First-principles data

| Compound | Symmetry | System | measured | Method | Remark | Result |
|---|---|---|---|---|---|---|
| YHg | Pm-3m | at the lattice parameters of MgY | - | MACE-MPA-0 (machine-learned potential) | - | incompressibility 46 GPa |
| InPr3N | Pm-3m | +1.6% (001) biaxial strain | unstrained InPr3N (Pm-3m): volume = 25.14 Å³/atom (diffraction) | PBEsol | - | volume per atom 23.4 Å3/atom |
| MgSnN2 | P3m1 | - | - | PBE+D3(BJ) | - | volume per atom 14.5 Å3/atom |
| Au2O3Br | R-3m | - | - | PBEsol | - | volume per atom 16.4 Å3/atom |
| MoSSe | P-6m2 | - | MoSSe (P3m1): band gap = 1.96 eV (film, 1 layer, 13 K, scanning tunnelling spectroscopy) | GW (G₀W₀@PBE) | - | calculated E_gap 1.08 eV |
| Sn3NbS7Se | P3m1 | - | - | rev-vdW-DF2 | - | formation enthalpy -0.61 eV per atom |
| iron platinum | Pm-3m | - | FePt (P4/mmm): band gap = 0 eV (metallic, no gap) | vdW-DF-cx | not the ground state | calculated E_gap 0.00 eV |
| WCu2S2Se2 | Fmm2 | at a pressure of 6 GPa | - | GW (G₀W₀@PBEsol) | - | calculated E_gap 0.83 eV |
| WMoO6 | P4mm | - | - | PBE0@PBE | - | calculated E_gap 2.37 eV |
| SnCu2MgS4 | I-4 | uniaxially strained by -0.75% along [001] | - | PBEsol | - | conduction-band effective mass 0.09 m₀ |
| TaPb2ScO6 | Pmm2 | - | - | r2SCAN | - | mass density 8.850 g/cc; average nearest-neighbour interatomic distance 2.050 Å; cell parameter a 4.024 Å; lattice parameter b 8.140 Å; unit-cell parameter c 4.218 Å; mean bond length between the Ta site and its 5 nearest neighbours 1.968 Å |
| Li2SbNbO6 | R-3 | - | - | PBE | - | calculated lowest direct bandgap 3.146 eV |
| Zn3MgO4 | Cm | +1.2% (100) biaxial strain | - | PBEsol | - | energy relative to the unstrained structure 2.100 meV/atom; mean in-plane normal stress in the tension-positive convention 2.366 GPa |
| Sn2Cu3Ag3 | Pmm2 | - | - | PBE | - | DOS near EF (about ±0.2 eV) 0.283 states/eV per atom |
| Ru5Nb4Ti | P4/mmm | under +5.4% shear between [001] and [100] | - | PET-OMat-S (machine-learned potential) | - | energy relative to the unstrained structure 8.875 meV/atom; shear stress τ 3.355 GPa |
| body-centered tetragonal indium metal | - | (001) biaxial strain, ε∥ = +3.6%, ε⊥ = 0 | - | PBE | - | average nearest-neighbour interatomic distance 3.425 Å |
| B2 GaCo | Pm-3m | uniaxially strained by -3.6% along [110] | - | PET-OMAD-S (machine-learned potential) | - | energy relative to the unstrained structure 4.187 meV/atom; uniaxial stress (tension positive) -3.413 GPa |
| AlSr4SbO8 | C2/m | - | - | PBE | - | incompressibility 112 GPa |
| sodium auride | Fd-3m | at the lattice parameters of NaIn | - | PET-OMat-S (machine-learned potential) | without LO-TO splitting | highest phonon wavenumber at q = 0 (without LO–TO splitting) 133 1/cm |
| spinel ferrous orthotitanate | Fd-3m | - | volume = 11.14 Å³/atom (diffraction) | PBEsol | - | volume per atom 10.6 Å3/atom |
| β-NaFeO2-type zinc germanium dinitride | - | - | - | PBE | - | hole conductivity effective mass (directional harmonic mean) 0.455 m₀ |
| CsK2 | P63/mmc | -2% biaxial strain in the (0001) plane | - | PBEsol | - | DOS near EF (about ±0.4 eV) 0.686 states/eV per atom; mean in-plane normal stress in the tension-positive convention -0.320 GPa |
| Ag2MnF4 | I4/mmm | on the lattice of K2MnF4 | - | PBEsol | doubtful | DOS near EF (about ±0.4 eV) 0.232 states/eV per atom |
| orthorhombic barium lead oxide | - | uniaxially strained by +1% along [100] | - | GLLB-SC | doubtful | hole conductivity effective mass (directional harmonic mean) 0.715 m₀ |
| TaPbO3 | Pm-3m | - | - | PBEsol | - | lowest q = 0 optical phonon frequency ν_opt (minus sign if imaginary) 56.90 1/cm |
| SiGe | Pmma | +2% (010) biaxial strain | Si0.5Ge0.5 (diamond-type random alloy, Fd-3m): highest zone-centre phonon = 490 cm⁻¹ (film, 300 K, Raman scattering) | LDA | without LO-TO splitting | highest phonon wavenumber at q = 0 (without LO–TO splitting) 464 1/cm |
| GaInSSe | - | nanosheet, strained -1.5% along both in-plane axes | - | r2SCAN+D4 | doubtful | EA 4.01 eV |
| MoWS2Se2 | P-6m2 | - | - | PBE+D3(BJ) | - | mass density 7.501 g/cc; average nearest-neighbour interatomic distance 2.470 Å; cell parameter a 3.214 Å; unit-cell parameter c 12.42 Å; mean bond length between the W site and its 6 nearest neighbours 2.525 Å |
| Ga2SrH2 | P-3m1 | - | - | r2SCAN | - | formation enthalpy -0.52 eV per atom |
| SnHfO4 | P-4m2 | - | - | mBJ | - | calculated E_gap 3.34 eV |
| AlIn5Li6 | P3m1 | - | - | PBEsol | doubtful: it includes the strain energy of another functional's geometry | formation enthalpy -0.28 eV per atom |
| Ga4In2As5Sb | P3m1 | uniaxially strained by +2% along [11-20] | - | PET-OMat-S (machine-learned potential) | - | volume per atom 27.0 Å3/atom |